DFT results

crystal & symmetry & theory & E_f [eV per atom] & measured \\
\hline
tetragonal Mo2N & - & r2SCAN & -0.32 & formation enthalpy = -81.9 kJ/mol (at 298 K, by combustion calorimetry) \\
ε-NiIn & #191 & r2SCAN & -0.22 & formation enthalpy = -47.3 kJ/mol (at 298 K) \\